Calculated properties

* Rh4PtSi2 [R-3m], on the lattice of Rh4NiSi2: PBEsol DOS within ~0.2 eV of EF 0.600 states/eV per atom, stiffness matrix element C11 341.4 GPa, stiffness matrix element C12 394.7 GPa, stiffness matrix element C13 256.3 GPa, stiffness matrix element C33 327.5 GPa, stiffness matrix element C44 91.46 GPa
* PbVS3 [Cmc21], spins alternating (001) planes: LC-ωPBE calculated VBM–CBM gap 5.92 eV
* F6 Ge1 Zn1 [P-31c, #163]: AM05 electron effective mass m* 0.50 m_0
* Mg5 S1 Se1 Te3 [R3m, #160]: LDA electron effective mass m* 0.21 m_0
* Al2 Lu1 Pt2 [P4/nmm, #129], uniaxially strained by +1% along [110]: r²SCAN cell volume per atom 17.8 Å³ per atom
* Sc2CoGa [P4/mmm]: LDA net spin moment 0.00 Bohr magnetons per atom
* Al4 Au1 Ni1 Sr2 [Amm2, #38], (001) plane strained biaxially by -2%: MACE-MPA-0 (machine-learned potential) E_strain 8.892 meV atom⁻¹, average in-plane normal stress (+ tensile, − compressive) -3.308 GPa
* As1 Ga1 H1 Rb1 [P6₃mc, #186]: PBEsol lowest ω_opt(Γ) (< 0 if imaginary) 47.70 cm⁻¹
* V3Re5 [P4/mmm]: PBEsol (remark: doubtful: two programs disagree under PBEsol) power reflection coefficient at 589 nm 50.34 %, k at 589 nm 2.584, k at 193 nm 2.708
* RuTa3 [P21/m]: r²SCAN+rVV10 calculated VBM–CBM gap 0.00 eV
* Al5 P1 Sb4 [I-4, #82]: r²SCAN cell volume per atom 27.4 Å³ per atom
* Hf3 Pb1 [Pm-3m, #221]: RPA@r²SCAN E_form -0.03 eV atom⁻¹
* Ga1 Hg1 Se2 [I4/mcm, #140], pressurized to 2 GPa: optB88-vdW DOS within ~0.2 eV of EF 0.396 states/eV per atom
* CaSn2S3 [P-3m1]: r²SCAN hole effective mass (harmonic mean over directions) 0.206 m_0, Hill shear modulus 33.96 GPa, polycrystalline Young's modulus (Hill) 85.63 GPa, stiffness matrix element C11 100.5 GPa, stiffness matrix element C12 32.40 GPa
* Pd1 Sb3 Sc2 [P-4m2, #115]: r²SCAN (remark: doubtful) DOS within ~0.2 eV of EF 0.569 states/eV per atom
* Au1 Ba1 [Pm-3m, #221]: PBEsol E_form -0.63 eV atom⁻¹
* Ni3 Sn4 [C2/m, #12]: PBEsol+DMFT maximum PM-phase persistent d-shell moment 0.040 μB, max. d-shell μ_inst 0.959 μB, mass enhancement factor 1.160
* Co2 Ge4 Ni1 Ru1 [Pm, #6]: MACE-MPA-0 (machine-learned potential) bulk modulus 141 GPa
* orthorhombic Ba₂In₂O₅, +2% [010] uniaxial strain, lateral dimensions fixed: HSE06 calculated VBM–CBM gap 2.15 eV; vs lab value: Ba2In2O5 (Ima2): optical gap = 2.94 eV (at an unstated temperature, by diffuse reflectance spectroscopy, on a polycrystal)
* Ge7 Pb1 Se1 Te7 [Cm, #8]: PET-OMat-S (machine-learned potential) cell volume per atom 29.0 Å³ per atom
* Ti2MnNi2CoAl2 [P-4m2]: PBEsol E_form -0.55 eV atom⁻¹
* Al2 Mg3 O8 Si1 [Cm, #8], (010) plane strained biaxially by +0.5%: HLE16 electron effective mass m* 0.45 m_0
* Ag1 Ga2 In1 Sc4 [R-3m, #166], pressurized to 4 GPa: MACE-MPA-0 (machine-learned potential) cell volume per atom 19.3 Å³ per atom
* Pt2 Se5 Te3 Zr2 [P3m1, #156]: r²SCAN+D3(BJ) DOS within ~0.4 eV of EF 0.285 states/eV per atom
* Mn6 Si1 V5 [Cmmm, #65]: MACE-MPA-0 (machine-learned potential) (remark: without LO-TO splitting) highest-frequency Γ mode without LO–TO splitting 306 cm⁻¹
* 1T-SnS₂: r²SCAN+D3(BJ) (remark: without LO-TO splitting) highest-frequency Γ mode without LO–TO splitting 345 cm⁻¹; vs lab value: highest zone-centre phonon = 339 cm⁻¹ (single crystal, room-temperature far-infrared reflectivity)
* O4 Ta1 V1 [P2/c, #13]: HSE06 largest single-site spin moment (m_max) 1.666 μB
* HfPdCuIn [F-43m]: HSE06 E_form -0.57 eV atom⁻¹
* Pb3 Se2 Te2 Zn1 [Pmm2, #25]: r²SCAN+SOC cell volume per atom 31.4 Å³ per atom
* C5 Hf2 Nb2 W1 [R3m, #160], pressurized to 1.5 GPa: r²SCAN cell volume per atom 11.4 Å³ per atom
* Ru2RhNiAl4 [P4mm]: mBEEF E_form -0.96 eV atom⁻¹
* Ba4Zr3S10 [I4/mmm], -3% uniaxial strain along [110]: HSE06 calculated VBM–CBM gap 1.14 eV